First-principles data

crystal, symmetry, system, method, remark, result, measured
AuCuSn2, Pnnm, -, PET-OMat-S (machine-learned potential), -, frequency of the lowest Γ-point optical mode (negative values denote imaginary frequencies) 50.74 cm⁻¹, -
Zr2N2ClBr, -, "Bi substituting for Zr (site 1 of 2) in a sheet, 1 in 8", r2SCAN, doubtful, E_vac − E_VBM 6.76 eV, -
ordered TiSi0.5Ge0.5, C2/m, -, r2SCAN+rVV10, -, calculated energy band gap 0.00 eV, -
Mn2ZnAl, P4/mmm, "(110) surface, 3.8 Å film", PBEsol, -, work function Φ 4.43 eV, -
Al2CuAg (110), P4mm, 6.0 Å thick, PBE, doubtful: it includes the strain energy of another functional's geometry, surface energy σ 0.98 J/m², -
Al5CuMo2, P4/mmm, -, PBE, -, DOS within ~0.4 eV of EF 0.194 states/eV per atom, -
ordered In0.5Al0.5P0.5Sb0.5, P3m1, -, PBEsol, -, elastic stiffness coefficient c44 22.29 GPa; νH 0.291; Vickers hardness HV from an empirical formula 4.370 GPa; polycrystalline longitudinal sound velocity 4.663 km/s; isotropic aggregate VS 2.530 km/s; ΘD (elastic) 280.0 K, -
SnMn3 (0001), P63/mmc, 4.2 Å thick, PBEsol, -, surface energy σ 1.83 J/m², -
ordered W0.5Mo0.5SSe, Pm, "sheet, N = 3 layers", HSE06@PBE, "doubtful: the step to a band edge, which was taken from another method's bands, may not hold here", calculated energy band gap 0.65 eV, "W0.5Mo0.5SSe (alloy, P63/mmc): optical gap 1.74 eV (nanostructure, UV-Vis absorbance)"
Al3Ta, Cmmm, "W replacing Ta, 1 in every 9 substituted", SCAN, doubtful: it includes the strain energy of another functional's geometry, substitutional energy 0.70 eV, -
alpha′-InAg3 (111), Pm-3m, 7.3 Å thick, PBE+D3(BJ), -, work function Φ 4.35 eV, -
GaInO3 (0001), R-3, 14.1 Å thick, PBEsol, -, EA 4.53 eV, -
pyrite-type PdSe2, -, -, SevenNet-0 (machine-learned potential), -, volume per atom 20.3 Å³/atom, PdSe2 (Pbca): volume 21.20 Å³/atom (diffraction)
Pt5PdGe3 (010), Amm2, 11.6 Å thick, PBEsol, -, surface energy σ 1.58 J/m², -
ordered Mg0.5Zn0.5O (110), P4/mmm, 10.6 Å thick, PBE, -, calculated minimum direct band gap 2.728 eV, "Mg0.5Zn0.5O (alloy, P63mc): band gap 4.5 eV (film)"
ordered PtS0.5Se1.5, Pm, "sheet, number of layers: 1", r2SCAN+D3(BJ), doubtful, E_vac − E_VBM 5.92 eV, -